Simulation summary

With GGA-PBEsol, we obtain for Zn2GaPN4 [Pmn21] a bulk modulus K of 193 GPa.

With GGA-PBEsol, we obtain for a neutral oxygen vacancy defect (site 4 of 4) in tetragonal Lu2O7Si2 [P41212] (44 atoms per supercell, pure elements as reference) a formation enthalpy of 5.69 eV.

With r²SCAN, we obtain for PtAuPdCu3 [I4/mmm] an average DOS within approximately ±0.4 eV of the Fermi level of 0.424 states/eV per atom and a ΔE_mix vs. P4/mmm Pt2PdCu3 and P4/mmm Au2PdCu3 of -10.38 meV per atom.

Calculations on Se substituting for Br (site 1 of 2) in Sc7CoBr12 [R-3] (8.33% Se) with HSE12 (remark: doubtful) yield a calculated max. energy gap near EF of 0.945 eV.

Calculations on a neutral tantalum vacancy defect (next to 3 Se and 3 Te) in trigonal Se2TaTe2W [P3m1] (36 atoms per supercell, pure elements as reference) with optB88-vdW (remark: doubtful: it includes the strain energy of another functional's geometry) yield a formation enthalpy of 2.35 eV.

With MACE-MPA-0 (machine-learned potential), we obtain for a neutral tungsten vacancy defect (next to 6 Al, 4 Pt and 2 W) in tetragonal AlPtW [I-4m2] (24 atoms per supercell, pure elements as reference) a formation enthalpy of 0.78 eV.

With r²SCAN, we obtain for an antimony dopant on an arsenic site in monoclinic As2Mn3O2Sr2 [C2/m] (substitution level 1/8) a unit-cell parameter a of 5.848 angstrom, a b-axis length of 5.847 angstrom, a c-axis length of 10.04 angstrom, an avg. dopant–NN distance (4 neighbors) of 2.750 angstrom and a relative change in mean atomic volume of 1.327 %.

Calculations on the (11-20) surface of Mn3Fe3Co [R3m] (4.9 Å film) with r²SCAN (remark: not the ground state; doubtful) yield a workfunction of 3.89 eV.

Calculations on the (100) surface of tetragonal LaPt2ScZn [I-4m2] (6.1 Å thick) with PET-OMAD-S (machine-learned potential) yield a surface energy σ of 1.21 J m⁻².

Calculations on the (101) surface of tetragonal O6Sr3Ti2 [I4/mmm] (7.6 Å thick) with r²SCAN yield a surface energy σ of 1.04 J m⁻².

Calculations on a lanthanum dopant on an ytterbium site in tetragonal In5RhYb [P4/mmm] (substitution level 1/4) with r²SCAN yield a unit-cell parameter a of 4.640 angstrom, a c-axis length of 7.514 angstrom, an avg. dopant–NN distance (12 neighbors) of 3.299 angstrom and a relative change in mean atomic volume of 1.657 %.

With GGA-PBEsol, we obtain for hexagonal AsBeLi [P63mc] an elastic Debye temperature θD of 565.0 K.

Calculations on an isolated sheet of monoclinic Hf3S5Se3Ti [Cm] (2 layers thick) with HSE06+D3(BJ) (remark: doubtful) yield an E_vac − E_CBM of 5.25 eV.

With r2SCAN+SOC, we obtain for a potassium dopant on a strontium site in cubic Ca7Sr [Fm-3m] (substitution level 1/4) an average DOS within approximately ±0.4 eV of the Fermi level of 1.098 states/eV per atom.

With HSE, we obtain for a neutral strontium vacancy defect in tetragonal Cu4GeP3Sr2 [P-4m2] (40 atoms per supercell, pure elements as reference) (remark: doubtful: it includes the strain energy of another functional's geometry) a formation enthalpy of 4.03 eV.

With r²SCAN, we obtain for rhombohedral O2ScY [R-3m] a unit-cell parameter a of 3.558 angstrom, a c-axis length of 18.29 angstrom, a volumetric mass density of 4.122 g/cm3, a mean nearest-neighbour distance of 2.085 angstrom and a minimum distance between any two atoms of 2.014 angstrom.

With GGA-PBEsol, we obtain for the (010) surface of orthorhombic Lu2Pt [Pnma] (6.9 Å thick) an average DOS within approximately ±0.4 eV of the Fermi level of 1.074 states/eV per atom.

With rVV10, we obtain for a tellurium dopant on a sulfur site in beta-GaS (substitution level 1/16) a ΔE_sub of 1.18 eV.

Calculations on cubic S8Sc6Zr [Fm-3m] with r²SCAN yield an average DOS within approximately ±0.4 eV of the Fermi level of 0.523 states/eV per atom.

Calculations on orthorhombic Lu3NbO7 [Cmcm] with r²SCAN yield a formation energy of -3.61 eV/atom.

With DFT-LDA, we obtain for the (11-20) surface of Sc2InSe [R-3m] (7.3 Å film) a workfunction of 3.56 eV.

With HSE, we obtain for monoclinic Ba2O7V2 [C2/m] a calculated max. energy gap near EF of 5.015 eV and a calculated E_LUMO − E_HOMO of 5.015 eV. In experiments on Ba2O7V2 (P-1), the band gap is 3.09 eV (powder, UV-visible absorption edge).

With HISS, we obtain for an yttrium dopant on a barium site in monoclinic As2BaO8Zr [C2/m] (substitution level 1/4) a calculated max. energy gap near EF of 6.277 eV and a calculated E_LUMO − E_HOMO of 0.000 eV.

Calculations on the (001) surface of monoclinic Cl2IK [C2/c] (13.0 Å thick) with DFT-LDA yield an E_vac − E_CBM of 4.21 eV.

With r²SCAN, we obtain for a neutral yttrium vacancy defect in hexagonal B2Pt6Y [P6/mmm] (calculated in a cell of 54 atoms) an average DOS within approximately ±0.4 eV of the Fermi level of 0.293 states/eV per atom.

With r²SCAN, we obtain for orthorhombic AlAs3Sc4Se3 [Pmm2] an average distance from Sc to its 4 nearest neighbors of 2.607 angstrom.

With GGA-PBEsol, we obtain for tetragonal Al5Pd2Zr [I4/mmm] (remark: without LO-TO splitting) a highest phonon wavenumber at q = 0 (without LO–TO splitting) of 331 cm^-1.

With r²SCAN, we obtain for monoclinic CuLa6Se5 [C2/m] a minimum distance between any two atoms of 3.005 angstrom.

Calculations on hexagonal HfPdSb [P-62m] with GGA-PBEsol yield a calculated VBM–CBM gap of 0.00 eV.

Calculations on the (100) surface of orthorhombic Ge3SeSn2Te4 [Imm2] (8.4 Å thick) with r²SCAN (remark: doubtful: it includes the strain energy of another functional's geometry) yield a surface energy σ of 0.15 J m⁻².

Calculations on Ru6RhAl7 [P4/mmm] with HISS yield a bulk modulus K of 234 GPa.

Calculations on a neutral yttrium self-interstitial in monoclinic InS2Y4 [P21/m] (calculated in a cell of 28 atoms) with GGA-PBEsol yield an average DOS within approximately ±0.4 eV of the Fermi level of 0.646 states/eV per atom.